| compound | symmetry | observed | method | result |
|---|---|---|---|---|
| orthorhombic tin(II) chloride fluoride | Pnma, #62 | - | rev-vdW-DF2 | maximum zone-center phonon frequency without the nonanalytic correction 329 cm⁻¹; frequency ω of the phonon with the highest Raman intensity 198.9 cm⁻¹ |
| magnesite (magnesium carbonate) | - | highest zone-centre phonon = 1446 cm⁻¹ (single crystal, Raman) | r2SCAN+rVV10 | maximum zone-center phonon frequency without the nonanalytic correction 1460 cm⁻¹; wavenumber of the most intense Raman band in the 120–400 cm⁻¹ region 344 cm⁻¹; differential Raman cross-section per unit volume of the most intense peak between 120 and 400 cm⁻¹ 15.3 10⁻⁹ per cm and steradian; area of the dominant Raman band in the 120–400 cm⁻¹ window normalised to the whole-spectrum area 23 %; total Raman efficiency S_tot in the 120–400 cm⁻¹ window without LO lines 17.1 10⁻⁹ per cm and steradian |
| monoclinic NiCuO₂ | C2/m, #12 | - | r2SCAN+U | maximum zone-center phonon frequency without the nonanalytic correction 572 cm⁻¹; ratio of strongest-line to total infrared intensity (I_max/I_tot) 39 %; IR intensity of the strongest mode 794 km/mol per formula unit; total IR intensity per unit volume 53.26 km/mol per Å³; wavenumber of the most intense infrared absorption band 467 cm⁻¹ |
| monoclinic Ru₂Y₅ | C2/c, #15 | - | DFT-r2SCAN | maximum zone-center phonon frequency without the nonanalytic correction 190 cm⁻¹; wavenumber of the softest optical phonon 58 cm⁻¹; ν(Y) for oscillation in unison with its own images 125.6 cm⁻¹ |
| La2Ti2O7 | Cmc21 | - | DFT-r2SCAN | maximum zone-center phonon frequency without the nonanalytic correction 815 cm⁻¹; wavenumber of the most intense Raman band in the 120–400 cm⁻¹ region 225 cm⁻¹; differential Raman cross-section per unit volume of the most intense peak between 120 and 400 cm⁻¹ 364.7 10⁻⁹ per cm and steradian; area of the dominant Raman band in the 120–400 cm⁻¹ window normalised to the whole-spectrum area 11 %; total Raman efficiency S_tot in the 120–400 cm⁻¹ window without LO lines 1779.2 10⁻⁹ per cm and steradian |
| orthorhombic CdMg₁₄CuO₁₆ | Pmmm, #47 | - | r2SCAN+U | maximum zone-center phonon frequency without the nonanalytic correction 649 cm⁻¹; ratio of strongest-line to total infrared intensity (I_max/I_tot) 28 %; IR intensity of the strongest mode 5413 km/mol per formula unit; total IR intensity per unit volume 62.69 km/mol per Å³; wavenumber of the most intense infrared absorption band 361 cm⁻¹ |
| orthorhombic nickel tellurite | Pnma, #62 | - | r2SCAN+U | maximum zone-center phonon frequency without the nonanalytic correction 696 cm⁻¹ |
| Cs3Ni2F7 | I4/mmm | - | r2SCAN+U | maximum zone-center phonon frequency without the nonanalytic correction 420 cm⁻¹; ratio of strongest-line to total infrared intensity (I_max/I_tot) 44 %; IR intensity of the strongest mode 1033 km/mol per formula unit; total IR intensity per unit volume 11.64 km/mol per Å³; wavenumber of the most intense infrared absorption band 238 cm⁻¹ |
| rhombohedral Sc₈C₃N | R3̄m, #166 | - | DFT-r2SCAN | maximum zone-center phonon frequency without the nonanalytic correction 604 cm⁻¹; rms vibrational wavenumber 330 cm⁻¹ |
| orthorhombic iron oxychloride | Pmmn, #59 | - | r2SCAN+U+rVV10 | maximum zone-center phonon frequency without the nonanalytic correction 660 cm⁻¹; ratio of strongest-line to total infrared intensity (I_max/I_tot) 50 %; IR intensity of the strongest mode 946 km/mol per formula unit; total IR intensity per unit volume 38.26 km/mol per Å³; wavenumber of the most intense infrared absorption band 480 cm⁻¹ |
| defect chalcopyrite ZnGa2Se4 | I-4 | highest zone-centre phonon = 259 cm⁻¹ (room-temperature Raman) | r2SCAN+rVV10 | maximum zone-center phonon frequency without the nonanalytic correction 259 cm⁻¹; wavenumber of the most intense Raman band in the 120–400 cm⁻¹ region 146 cm⁻¹; differential Raman cross-section per unit volume of the most intense peak between 120 and 400 cm⁻¹ 2734.4 10⁻⁹ per cm and steradian; area of the dominant Raman band in the 120–400 cm⁻¹ window normalised to the whole-spectrum area 56 %; total Raman efficiency S_tot in the 120–400 cm⁻¹ window without LO lines 3920.0 10⁻⁹ per cm and steradian |
| M-yttrium niobate | - | highest zone-centre phonon = 815 cm⁻¹ (M fergusonite (monoclinic), powder, Raman-active modes only, Raman spectroscopy) | DFT-r2SCAN | maximum zone-center phonon frequency without the nonanalytic correction 811 cm⁻¹; differential Raman cross-section per unit volume of the most intense peak between 120 and 400 cm⁻¹ 264.9 10⁻⁹ per cm and steradian; area of the dominant Raman band in the 120–400 cm⁻¹ window normalised to the whole-spectrum area 21 %; total Raman efficiency S_tot in the 120–400 cm⁻¹ window without LO lines 751.2 10⁻⁹ per cm and steradian |